First-principles data

[PBE0@PBE] wurtzite zinc sulfide (P63mc), started as wurtzite: calculated VBM–CBM gap = 3.97 eV; vs experimental value: band gap 3.91 eV (2H, 2 K, gap at Gamma)
[PBEsol] HfZrTi4N6 (C2/m): average volume per atom = 10.1 Å³/atom
[PBEsol] semi-Heusler copper manganese antimonide (remark: not the ground state): B0 = 90 GPa; vs experimental value: bulk modulus 58.2 GPa (powder, synchrotron XRD in a diamond anvil cell)
[PBEsol] NiAgSi4 (P4/mmm), -3% biaxial strain in the (001) plane: density of states N(E) averaged over approximately EF ± 0.2 eV = 0.390 states/eV per atom, elastic strain energy = 8.328 meV atom⁻¹, half-trace of the in-plane stress tensor (compression negative) = -2.234 GPa
[PBEsol] Fe2InO4 (R-3m), -1.5% biaxial strain in the (0001) plane: out-of-plane strain normal to (0001) = 1.588 %
[MACE-MPA-0 (machine-learned potential)] Sc2InGaO6 (R3): average volume per atom = 11.8 Å³/atom
[SevenNet-l3i5 (machine-learned potential)] FePtPdNi (Pmmm), -1.5% biaxial strain in the (010) plane: average volume per atom = 13.6 Å³/atom
[r²SCAN] NbW (Cmmm): density of states N(E) averaged over approximately EF ± 0.2 eV = 0.651 states/eV per atom, ⟨vF⟩ = 7.202 10⁵ m/s
[LDA] rock-salt rubidium fluoride: calculated VBM–CBM gap = 5.14 eV; vs experimental value: band gap 10.4 eV
[LDA] MnHfF6 (Fm-3m): total magnetic moment per atom = 0.62 μB per atom
[GW (G0W0 from PBE)] Li2TaNbO6 (P4/m), at 20 GPa: calculated VBM–CBM gap = 3.27 eV
[MACE-MPA-0 (machine-learned potential)] ordered Mg0.5Hg0.5Te (P4/mmm): B0 = 41 GPa
[PBE0] Cd2ZnTe3 (Imm2), +0.75% uniaxial strain along [001]: calculated minimum direct band gap = 2.338 eV
[rSCAN] SnCdSe2, atomically thin sheet (remark: doubtful): electron affinity = 4.02 eV
[PBE] KAlO2 (Fd-3m) (remark: doubtful: it includes the strain energy of another functional's geometry): formation enthalpy = -2.51 eV per atom; vs experimental value: KAlO2 (Pbca): formation enthalpy -1141 kJ/mol (298 K)
[rev-vdW-DF2] Os2P2NCl (Pc): calculated VBM–CBM gap = 0.20 eV
[PET-OMAD-S (machine-learned potential)] CdHgSTe (R3m): B0 = 46 GPa
[HSEsol] Sc2Ni2N3I3 (P-6m2): largest local spin magnetic moment μ_spin = 1.571 μ_B
[HSE06@PBE] sodium bismuth sulfide (NaBiS2) (I41/amd), +2% biaxial strain in the (001) plane: calculated minimum direct band gap = 1.373 eV; vs experimental value: NaBiS2 (alloy, Fm-3m): band gap 1.4 eV (nanostructure, optical absorption)
[SevenNet-0 (machine-learned potential)] ordered Sn0.25Si0.75O2 (C2): formation enthalpy = -2.46 eV per atom
[PBE] Cd2SeTe (R-3m): average volume per atom = 26.3 Å³/atom
[r2SCAN+D3(BJ)] CdZn5STe5 (P3m1): calculated VBM–CBM gap = 0.75 eV
[PBEsol] WMo2GeSi5 (Cm), -2.4% uniaxial strain along [010]: calculated VBM–CBM gap = 0.00 eV
[PBE] SnSi2O6 (C2), on the lattice of GeSi2O6: harmonic mean of the directional hole effective masses = 2.871 m_0
[MACE-MPA-0 (machine-learned potential)] CrTi2N3 (P-3m1): single-crystal elastic constant C44 = 157.2 GPa, Poisson's ratio (Voigt–Reuss–Hill average) = 0.271, longitudinal wave speed cL in a polycrystal = 8.525 km s⁻¹, polycrystalline transverse sound velocity = 4.780 km s⁻¹, Debye temperature from elastic constants = 758.7 K
[PBE+U] LiCrF4 (I41/amd): conduction-band effective mass = 2.37 m_0
[revPBE] WTiO4 (Cmmm), -1% biaxial strain in the (010) plane: total density of states (TDOS) at EF = 0.620 states/eV per atom, half-trace of the in-plane stress tensor (compression negative) = -6.130 GPa
[GFN1-xTB (tight binding)] rock-salt indium nitride (remark: without LO-TO splitting): highest phonon wavenumber at q = 0 (without LO–TO splitting) = 255 cm⁻¹; vs experimental value: InN (F-43m): highest zone-centre phonon 457 cm⁻¹ (film, Raman scattering)
[HSE06@PBE] ordered W0.5Mo0.5S2 (P-6m2): calculated minimum direct band gap = 2.121 eV; vs experimental value: W0.5Mo0.5S2 (alloy, P63/mmc): smallest direct gap 1.86 eV (300 K, A exciton transition energy, exciton binding not added)
[SevenNet-0 (machine-learned potential)] BeLu2P2S (P-6m2): average volume per atom = 23.4 Å³/atom
[PBE+D3(BJ)] Rb2Mg2SbBi (P4mm): conduction-band effective mass = 0.10 m_0
[LDA (VWN)] RbGeI3 (Pm-3m), at 2 GPa: calculated VBM–CBM gap = 0.25 eV